Computed values

crystal & symmetry & system & lab value & functional & remark & result \\
\hline
FeNiB2 & Pmc21 & 1 + 1 superlattice & - & MACE-MPA-0 (machine-learned potential) & - & volume 7.9 Å³/atom \\
CoPtNi & P3m1 & - & - & DFT (PBE) & - & net magnetic moment 0.89 μB/atom \\
LaY2AlO6 & R3 & - & - & r2SCAN meta-GGA & - & volume 13.5 Å³/atom \\
HfTaCN & R3m & - & - & RPBE & doubtful: it includes the strain energy of another functional's geometry & formation energy -1.03 eV/atom \\
ordered Al$_{0.5}$Ga$_{0.5}$P$_{0.5}$As$_{0.25}$Sb$_{0.25}$ & C2 & m/n superlattice, m = 1, n = 1 & - & GFN1-xTB (tight binding) & - & transverse speed of sound in a polycrystal 2.748 km/s; elastic Debye temperature 320.9 K \\
CoNiSi$_{4}$ & R-3m & - & - & DFT (PBE) & doubtful: it includes the strain energy of another functional's geometry & formation energy -0.44 eV/atom \\
hexagonal iron monotelluride & - & - & - & DFT (PBE) & doubtful: it includes the strain energy of another functional's geometry & formation energy 0.07 eV/atom \\
CoGe$_{2}$NiSi$_{2}$ & P4/mmm & m/n superlattice, m = 2, n = 2 & - & PET-OMat-S (machine-learned potential) & - & elastic constant C44 42.79 GPa \\
GaLiSSe & P2/m & m/n superlattice, m = 1, n = 1 & - & DFT (PBEsol) & - & hole mass (harmonic mean over directions) 0.429 m_e \\
Sb$_{2}$SeTe$_{2}$ & - & two-dimensional structure & - & PBEsol+D3(BJ) & doubtful & electron affinity 4.45 eV \\
Mg$_{2}$N$_{2}$Sr & P-3m1 & - & - & GLLB-SC & - & mean electron effective mass 0.25 m_e \\
CuGe$_{2}$Ni$_{2}$ & Pmma & - & - & DFT-LDA & doubtful: it includes the strain energy of another functional's geometry & formation energy -0.24 eV/atom \\
tungsten sulfide selenide & P-6m2 & m/n superlattice, m = 2, n = 2 & WSeS (P3m1): optical gap 1.9 eV (film, 1 layer, 0 K, photoluminescence) & HSE06 hybrid DFT & - & calculated band gap 1.27 eV \\
C$_{2}$Nb$_{2}$TaTi & P3m1 & m/n superlattice, m = 2, n = 2 & - & RPBE & doubtful: it includes the strain energy of another functional's geometry & formation energy -0.60 eV/atom \\
vanadium(IV) sulfide & - & two-dimensional structure & - & HSE06 hybrid DFT & - & net magnetic moment 0.33 μB/atom \\
C$_{2}$CsKPt & P2/c & m/n superlattice, m = 2, n = 2 & - & r2SCAN meta-GGA & - & mean electron effective mass 0.35 m_e \\
NiRuSi$_{4}$ & P4/mmm & m/n superlattice, m = 1, n = 1 & - & r2SCAN meta-GGA & - & calculated band gap 0.00 eV \\
C$_{2}$HfTaV & R3m & - & - & r2SCAN meta-GGA & - & volume 12.5 Å³/atom \\
Al$_{2}$As$_{2}$GaN$_{2}$Sb & P3m1 & m/n superlattice, m = 1, n = 1 & - & DFT (PBEsol) & - & volume 18.6 Å³/atom \\
MoS$_{2}$Se$_{2}$Ti & P-6m2 & m/n superlattice, m = 2, n = 2 & - & rev-vdW-DF2 & - & density 5.167 g/cm³; mean distance to the nearest neighbour 2.488 Å; lattice constant a 3.316 Å; lattice constant c 12.35 Å; mean distance from S to its 3 nearest neighbours 2.436 Å; mean distance from Se to its 3 nearest neighbours 2.540 Å \\
InGaS2 & - & sheet, two layers, parallel, S over Ga & - & PBE+D3(BJ) & - & binding energy of the two layers 0.286 J/m² \\
BiSbSeTe2 & - & sheet, two layers, turned 180°, Te over Sb & - & HSE06 hybrid DFT & doubtful & electron affinity 4.27 eV \\
InGaSe2 & - & sheet, two layers, turned 180°, Se over Ga & - & PBE+D3(BJ) & - & calculated band gap 1.04 eV \\
CNNbZr & Pmmm & m/n superlattice, m = 3, n = 3 & - & DFT (PBE) & - & mean distance from C to its 6 nearest neighbours 2.269 Å \\